Simulation summary

Q: What does r²SCAN give for the Hg2MgTe3(010) surface (space group Imm2) (6.9-Å-thick slab)?
A: The surface energy γ is 0.17 J/m2.

Q: What does rMS-RPBEl give for Ta replacing Nb in NiNb4As (space group P4/mcc) (substituted fraction x = 1/16) (remark: doubtful: it includes the strain energy of another functional's geometry)?
A: The ΔE_sub is 0.04 eV.

Q: What does HSE give for Hg replacing Cu in β-CuCNS (space group P63mc) (substituted fraction x = 1/8)?
A: The theoretical E_LUMO − E_HOMO is 0.000 eV.

Q: What does vdW-DF-C09 give for the Pt2HfSi2(100) surface (space group I4/mmm) (5.9-Å-thick slab)?
A: The density of states N(E) averaged over approximately EF ± 0.2 eV is 0.644 states/eV per atom.

Q: What does HSE give for P substituting for S (3-fold site) in a sheet of Pd3V2S8 (12.5% P) (remark: doubtful: the cells may differ in a second way, such as a distortion that only some of them made, so their differences needn't come from the stated change)?
A: The theoretical widest gap in the density of states around EF is 1.732 eV and the theoretical E_LUMO − E_HOMO is 0.000 eV.

Task: estimate the r²SCAN result for CoUPbBaO6 (space group F-43m).
Answer: net magnetic moment μ 0.30 μ_B/atom

Q: What does r2SCAN0 give for a neutral F vacancy in OsRb2O2F4 (space group C2/m) (cell size N_atoms = 36)?
A: The theoretical E_LUMO − E_HOMO is 2.276 eV, the total magnetization of the cell is 1 μB and the largest on-site spin moment is 0.442 μB.

Q: What does SevenNet-l3i5 (machine-learned potential) give for Ta10Nb (space group C2/m)?
A: The volume per atom is 18.3 Å3/atom.

Q: What does HSE give for a neutral N-on-C antisite in Zr4CuC2N (space group R-3m) (32-atom cell, from the pure elements) (remark: doubtful: it includes the strain energy of another functional's geometry)?
A: The energy of formation is -1.76 eV.

Task: estimate the HSE result for the ZnCaSrAs2(100) surface (space group Cmc21) (8.5-Å-thick slab).
Answer: theoretical smallest direct gap 1.113 eV

Q: What does LDA give for the half-Heusler NiScSb(110) surface (12.8-Å-thick slab)?
A: The theoretical energy band gap is 0.18 eV.
Measurements on bulk NiScSb (F-43m) find a band gap of 0.38 eV (Arrhenius fit of resistivity).

Task: estimate the GGA-PBEsol result for the (001) surface of Ti6TaCo5 (space group Immm) (18.9 Å film).
Answer: density of states N(E) averaged over approximately EF ± 0.2 eV 1.009 states/eV per atom, spin polarisation of the electronic states near the Fermi level 1.26 % and largest on-site spin moment 0.232 μB

Q: What does HSE give for O substituting for S (next to 4 Bi) in SrBi2S4 (space group Cmcm) (1 in 16) (remark: doubtful: the cell's symmetry or starting geometry may have kept it from a lower structure)?
A: The theoretical widest gap in the density of states around EF is 1.567 eV and the theoretical E_LUMO − E_HOMO is 1.567 eV.

Task: estimate the PBEsol+DMFT result for the (100) surface of KMnTe2 (space group I-4m2) (10.7 Å film).
Answer: largest paramagnetic-state d-shell local moment at long times 3.935 μB and highest instantaneous on-site magnetic moment of the d electrons 4.034 μB

Task: estimate the TASK result for the (10-10) surface of MgLaCu2 (space group P63/mmc) (4.0 Å film).
Answer: work function φ 2.27 eV

Task: estimate the GGA-PBEsol result for a neutral Se interstitial in Y4AsSe3 (space group Cmmm) (32-atom cell, from the pure elements).
Answer: energy of formation 1.97 eV

Q: What does SevenNet-l3i5 (machine-learned potential) give for CsLiCdO2 (space group P-1)?
A: The volume per atom is 18.4 Å3/atom.

Task: estimate the vdW-DF-cx result for Cs2Rb2Cd4Sb3As (space group I4mm).
Answer: density of states N(E) averaged over approximately EF ± 0.4 eV 0.123 states/eV per atom

Q: What does r²SCAN give for NbTa3Si3 (space group Cmcm)?
A: The density is 10.72 g/cm^3, the mean NN distance is 2.710 Å, the length of lattice vector a is 4.787 Å, the b lattice parameter is 19.47 Å, the unit-cell parameter c is 4.787 Å and the mean Nb–neighbor distance (10 nearest neighbors) is 2.792 Å.

Task: estimate the HSE result for Zn replacing B in Al2BAs3 (space group I-4m2) (substituted fraction x = 1/5).
Answer: theoretical widest gap in the density of states around EF 1.742 eV and theoretical E_LUMO − E_HOMO 0.000 eV

Task: estimate the vdW-DF2 result for BiSrBa (space group P4/nmm).
Answer: density of states N(E) averaged over approximately EF ± 0.4 eV 1.013 states/eV per atom

Task: estimate the GGA-PBEsol result for Sb replacing Te (next to 4 Hg) in ordered Mg0.2Cd0.4Hg0.4Te (space group F222) (substituted fraction x = 1/15).
Answer: theoretical E_LUMO − E_HOMO 0.000 eV

Q: What does HSE give for ScPt2In (space group P4/mmm)?
A: The theoretical energy band gap is 0.00 eV.

Task: estimate the LDA result for the (100) surface of PdAu3In2 (space group C2/m) (11.9 Å film).
Answer: density of states N(E) averaged over approximately EF ± 0.2 eV 0.320 states/eV per atom